Simulation summary

Crystal & Symmetry & System & Method & Remark & Result & observed \\
\hline
β1-NiZn & P4/mmm & - & r²SCAN & - & average volume per atom 11.6 Å³/atom & volume 12.19 Å³/atom (diffraction) \\
ZnSiN2 & #156 & - & PBEsol & - & average volume per atom 10.5 Å³/atom & - \\
Ti4CN3 & P4/mmm & - & PET-OMAD-S (machine-learned potential) & without LO-TO splitting & highest-frequency Γ mode without LO–TO splitting 656 cm⁻¹ & - \\
potassium tantalum selenide KTaSe3 & #221 & - & r2SCAN+rVV10 & - & N(E) within ~0.2 eV of EF 0.379 states/eV per atom; modulus of rigidity (Hill average) 36.99 GPa; Young's modulus E in the Hill approximation 95.29 GPa; elastic stiffness coefficient c11 148.6 GPa; elastic stiffness coefficient c12 38.22 GPa; elastic stiffness coefficient c44 28.15 GPa & - \\
rutile GeO2 & #136 & -3.6% equibiaxial strain in (001) & PBE & - & average volume per atom 9.5 Å³/atom & unstrained GeO2 (P42/mnm): volume 9.20 Å³/atom (diffraction) \\
δ-Al3Ni2 & #164 & - & PBEsol & - & N(E) within ~0.2 eV of EF 0.263 states/eV per atom; Drude plasma energy ħω_p averaged over directions 5.388 eV; basal-plane Drude plasma energy ħω_p 5.768 eV; bare c-axis plasma frequency ωp,c 4.532 eV; direction-averaged resistivity scaling figure of merit (ρ0λ) 13.40 10⁻¹⁶ Ω m²; ρλ figure of merit for basal-plane transport 11.73 10⁻¹⁶ Ω m² & - \\
alpha-Ti & #194 & external pressure of 15 GPa & PBE & - & average volume per atom 15.6 Å³/atom & Ti (P63/mmc) at ambient pressure: volume 17.66 Å³/atom (diffraction) \\
ordered AlP0.25As0.75 & #160 & - & LDA & - & conduction-band effective mass 0.36 m_0 & - \\